First-principles data

Q: What does DFT-PBEsol give for Cu3InSe4 (I-42m)?
A: The density of electronic states g(E) within roughly 0.2 eV on either side of the Fermi level is 0.615 states/eV per atom, the polycrystalline shear modulus in the Voigt-Reuss-Hill approximation is 16.17 GPa, the Young's modulus (Voigt–Reuss–Hill average) is 45.14 GPa, the stiffness matrix element C11 is 84.45 GPa, the stiffness matrix element C12 is 67.64 GPa and the stiffness matrix element C13 is 65.46 GPa.

Task: estimate the DFT-r2SCAN result for the neutral point defect Bi_As in ordered Sc2P0.5As0.5Bi (P2/m, No. 10) (32-atom supercell).
Answer: average outward displacement of the defect's nearest neighbors 0.137 Å and largest displacement magnitude among host-lattice atoms 0.148 Å

Task: estimate the MS-PBEl result for Ni3IrSe8 (P-3m1, No. 164).
Answer: density of electronic states g(E) within roughly 0.4 eV on either side of the Fermi level 0.395 states/eV per atom

Q: What does r²SCAN+rVV10 give for a (001)-oriented surface of Sn6Co4Y (I-42m, No. 121) (9.3 Å thin film) (remark: doubtful: it includes the strain energy of another functional's geometry)?
A: The γ_surf is 1.29 J/m².

Q: What does mBEEF give for a (110)-oriented surface of Ir3Hf2Mg (P4/mmm, No. 123) (8.9 Å thin film) (remark: doubtful)?
A: The density of electronic states g(E) within roughly 0.2 eV on either side of the Fermi level is 0.519 states/eV per atom.

Q: What does PET-OMAD-S (machine-learned potential) give for ordered In0.5Ga2.5AlNP3 (Cm, No. 8)?
A: The bulk modulus is 88 GPa.

Q: What does PBEsol0+SOC give for In2TlRbCl4 (P2/m, No. 10)?
A: The calculated band gap is 3.17 eV.

Q: What does r²SCAN+rVV10 give for the point defect Ni_Ag (site 2 of 2) in Ag3PSe4 (Pmn2_1, No. 31) (sublattice concentration 1/12) (remark: doubtful: it includes the strain energy of another functional's geometry)?
A: The substitution energy E_sub is 0.32 eV.

Task: estimate the PBEsol+D3(BJ) result for the point defect Se_Br in LiBr (P4_2/mnm, No. 136) (sublattice concentration 1/16) (remark: doubtful: it includes the strain energy of another functional's geometry).
Answer: substitution energy E_sub 3.33 eV

Q: What does r²SCAN+D3(BJ) give for TiSn2S2Te4 (C2/m)?
A: The average nearest-neighbor distance around Te (CN = 3) is 2.855 Å.

Task: estimate the SevenNet-0 (machine-learned potential) result for Al10Co4TiTa (C2/m, No. 12).
Answer: polycrystalline shear modulus in the Voigt-Reuss-Hill approximation 46.33 GPa, Young's modulus (Voigt–Reuss–Hill average) 126.9 GPa, maximum zone-centre vibrational frequency of the computational cell 409.1 cm-1, Poisson's ratio (Voigt–Reuss–Hill average) 0.369, vL (polycrystal) 6.404 km/s and aggregate shear-wave velocity VS 2.916 km/s

Q: What does DFT-PBEsol give for the point defect P_S (next to 2 Sn and 1 Zr) in a sheet of SnZrS2Te2 (sublattice concentration 1/12)?
A: The substitution energy E_sub is 1.66 eV.

Task: estimate the DFT-PBEsol result for the neutral point defect Lu_Sr in BiLuSr2O6 (C2/m, No. 12) (30-atom supercell) (remark: doubtful: the moment doesn't fit the electron count, so bands are partly filled on this k-mesh).
Answer: net magnetic moment of the simulation cell (spin only) 0.526 μB and largest on-site spin moment 0.073 μB

Q: What does DFT-PBEsol give for the neutral point defect Sr_i in ordered Sr0.5Ca0.5MoO4 (I-4m2, No. 119) (36-atom supercell)?
A: The net magnetic moment of the simulation cell (spin only) is 0.000 μB and the largest on-site spin moment is 0.355 μB.

Q: What does PET-OMat-S (machine-learned potential) give for Cu substituting for Zn (site 1 of 3) in Mg2Zn5O7 (Imm2) (1 in 10)?
A: The substitution energy E_sub is 2.48 eV.

Task: estimate the DFT-HSE06 result for a (100)-oriented surface of ordered InP0.8Sb0.2 (Imm2, No. 44) (8.5 Å thin film).
Answer: electron affinity (EA) 3.66 eV

Task: estimate the DFT-r2SCAN result for a (100)-oriented surface of Pt2IrB2 (C2/m, No. 12) (12.1 Å thin film).
Answer: work function φ 5.23 eV

Task: estimate the DFT (LDA) result for a 2D form of ZrSe2 (R-3m, No. 166) (1L).
Answer: valence band maximum below the vacuum level 5.82 eV
In experiments on ZrSe2 (P-3m1), the ionisation energy is 6.12 eV (single crystal, (001) face, photoemission).

Task: estimate the DFT-r2SCAN result for a (010)-oriented surface of ZnBeS2 (Cm, No. 8) (7.2 Å thin film).
Answer: valence band maximum below the vacuum level 6.57 eV

Q: What does rev-vdW-DF2 give for a (110)-oriented surface of AlNb2Ta (P4/mmm, No. 123) (4.8 Å thin film)?
A: The work function φ is 4.95 eV.

Q: What does HLE17 give for the point defect Pb_Ag in AgY4 (I4/m, No. 87) (sublattice concentration 1/5)?
A: The density of electronic states g(E) within roughly 0.4 eV on either side of the Fermi level is 1.453 states/eV per atom.

Task: estimate the DFT-HSE06 result for CdRbGeAs2 (P-1, No. 2).
Answer: calculated direct gap Eg,dir 1.431 eV

Q: What does DFT-PBEsol give for the point defect P_C in RbCN4HO (P-1, No. 2) (sublattice concentration 1/6)?
A: The cell parameter a is 4.874 Å, the unit-cell parameter b is 6.988 Å, the unit-cell parameter c is 7.812 Å, the ⟨dNN⟩ (dopant site, 3-fold coordination) is 1.638 Å and the change in average atomic volume is 2.230 %.

Task: estimate the r²SCAN-L result for the point defect Ni_V in VSrO2H (P4/mmm, No. 123) (sublattice concentration 1/8) (remark: doubtful: it includes the strain energy of another functional's geometry).
Answer: substitution energy E_sub 2.33 eV